formula	symmetry	system	theory	remark	result	experiment
TiGe2O6	C2	(001) surface, 5.8 Å film	PET-OMAD-S (machine-learned potential)	-	specific surface energy 1.40 J/m2	-
monoclinic MnC₂O₆	P2₁/c	-	LDA+U	-	theoretical energy gap 1.44 eV	-
SrC$_{2}$-I	-	-	PBE	-	volume 19.2 Å^3/atom	volume = 19.09 Å³/atom (diffraction)
ordered WS$_{0.5}$Se$_{1.5}$	No. 26	-	PBE+D3(BJ)	-	theoretical smallest direct gap 1.148 eV	-
silver copper mercury iodide (AgCuHgI$_{4}$)	No. 16	antimony-for-mercury substitution (Sb$_{Hg}$), 1 out of 4	PBEsol	-	theoretical largest gap near E$_{F}$ 0.784 eV; theoretical electronic gap between occupied and empty levels 0.000 eV	-
Ge3Si3N8	R-3m	neutral Ge-on-Si antisite (4-fold site), 28-atom cell, from the pure elements	PET-MAD-S 1.6 (machine-learned potential)	-	energy of formation 2.20 eV	-
CuPt-ordered InGaSb2	R3m	(11-20) surface, 8.9 Å film	MACE-MPA-0 (machine-learned potential)	-	specific surface energy 0.38 J/m2	-
Ru-Cu compound Ru$_{3}$Cu	No. 187	-	PBE	-	Debye temperature Θ$_{D}$ from the average sound velocity 463.1 K	-
yttrium boride (YB$_{6}$)	No. 221	erbium-for-yttrium substitution (Er$_{Y}$), 12.5% Er doping	LDA	-	D(E) averaged from about 0.4 eV below to about 0.4 eV above E$_{F}$ 0.237 states/eV per atom; spin polarization around the Fermi energy -51.13 %; total magnetic moment per cell 2.296 μ_B; maximum atom-resolved spin moment 2.265 μ_B	-
HfTiGe$_{2}$Si$_{2}$ (100) surface	No. 5	slab thickness = 8.8 Å	PBE	-	workfunction 4.07 eV	-
ordered Zr$_{0.5}$Ti$_{0.5}$N	No. 38	neutral nitrogen monovacancy (V$_{N}$) (site 2 of 6), 24-atom supercell, elemental reference states	r²SCAN	-	energy of formation 3.45 eV	-
α-CsSnI$_{3}$	No. 221	-	PBE	-	volume 49.6 Å^3/atom	CsSnI3 (Pnma): volume = 43.59 Å³/atom (300 K, diffraction)
rock-salt PbSe	-	-	PBE	-	volume 30.1 Å^3/atom	volume = 28.67 Å³/atom (298 K, diffraction)
yttrium scandium aluminum nitride (Y$_{2}$ScAlN$_{4}$)	No. 160	-	PBE	-	lattice constant a 3.279 Å; cell length c 63.70 Å	-
cesium iron arsenide (CsFe$_{2}$As$_{2}$)	No. 139	(101) slab, slab thickness = 7.2 Å	r²SCAN	doubtful: it includes the strain energy of another functional's geometry	specific surface energy 0.58 J/m2	-
tetragonal ZrOS	P4/nmm	(101) surface, 9.3 Å film	r²SCAN	-	E$_{vac}$ − E$_{VBM}$ 5.60 eV	-
Sc$_{2}$AlIn$_{2}$GaN$_{6}$	No. 5	-	r²SCAN+rVV10	-	theoretical energy gap 2.74 eV	-
zinc-blende ZnSe	F-43m	(110) surface, 16.2 Å film	LDA+U	-	E$_{vac}$ − E$_{VBM}$ 6.04 eV	ionisation energy = 6.82 eV ((110) face)
NbSnS$_{2}$Se$_{2}$	No. 8	-	PBE+D3(BJ)	-	mean spacing of neighbouring layers 5.708 Å	-
vanadium niobium selenide (VNbSe$_{4}$)	No. 10	2D sheet, 2 monolayers	PBE+D3(BJ)	-	workfunction 4.99 eV	-
hafnium tantalum telluride (HfTaTe$_{4}$)	No. 10	2D sheet, 3 monolayers	rev-vdW-DF2	-	workfunction 4.71 eV	-
ordered Cd$_{0.75}$Hg$_{0.25}$S	No. 8	-	PET-OMat-S (machine-learned potential)	-	volume 26.4 Å^3/atom	-
ordered Nb$_{0.5}$Ta$_{0.5}$C (110) surface	No. 123	slab thickness = 4.5 Å	PBE	-	workfunction 3.34 eV	-
AlIn2GaAs4	P-42m	-	r²SCAN	-	crystallographic density D$_{x}$ 5.095 g cm⁻³; average nearest-neighbor distance 2.514 Å; lattice constant a 5.875 Å; cell length c 5.912 Å; average distance between In and its 4 nearest neighbours 2.622 Å; average distance between Al and its 4 nearest neighbours 2.477 Å	-
hafnium tin sulfide (Hf$_{2}$SnS$_{6}$)	No. 12	2D sheet, 2 monolayers	HSE06@PBE	-	conduction band minimum below the vacuum level 5.28 eV	-
InGaPSb (11$\bar{2}$0) surface	No. 160	slab thickness = 6.4 Å	PBE	-	E$_{vac}$ − E$_{VBM}$ 4.88 eV	-
MoSSe	No. 187	neutral sulfur monovacancy (V$_{S}$), 24-atom supercell, elemental reference states	optB86b-vdW	doubtful: it includes the strain energy of another functional's geometry	energy of formation 3.52 eV	-
Au (001) surface	No. 225	slab thickness = 4.2 Å	PBE	-	theoretical energy gap 0.00 eV	bulk Au (Fm-3m): band gap = 0 eV (a metal, no gap)
HfZr3O8	I-42m	neutral O vacancy (next to 1 Hf and 1 Zr), 24-atom cell	HSE06@PBE	-	theoretical largest gap near E$_{F}$ 3.536 eV; theoretical electronic gap between occupied and empty levels 1.986 eV	-
yttrium scandium aluminum nitride (YSc$_{2}$AlN$_{4}$)	No. 10	-	LAK	-	electron band mass 0.30 m₀	-
1T-HfS2	P-3m1	As substituting for S, under -1% of biaxial strain in the (0001) plane, 1 in 18	PBE+D3(BJ)	-	theoretical electronic gap between occupied and empty levels 0.000 eV; theoretical largest gap near E$_{F}$ 0.212 eV	undoped HfS2 (P-3m1): band gap = 1.9 eV
ordered Hf$_{0.5}$Ti$_{0.5}$C	No. 123	-	LDA	-	D(E) averaged from about 0.2 eV below to about 0.2 eV above E$_{F}$ 0.153 states/eV per atom; ⟨v$_{F}$⟩ 5.139 10⁵ m/s	-